LiGaSi2O6 (space group C2/c) was studied in DFT-r2SCAN, where its atomic volume equals 10.2 Å³ per atom. Experimentally, LiGaSi2O6 (C2/c) has a volume of 10.12 Å³/atom (298 K, diffraction).

Ca2Ni3O8 (space group C2/m, No. 12) was studied in r2SCAN+U, where its atomic volume equals 11.0 Å³ per atom.

Within DFT-r2SCAN, LiCdSb (space group F-43m) is found to have an atomic volume of 24.9 Å³ per atom.

K4NaCl5 (space group R-3m, No. 166) was studied in r2SCAN+rVV10, where its atomic volume equals 28.3 Å³ per atom.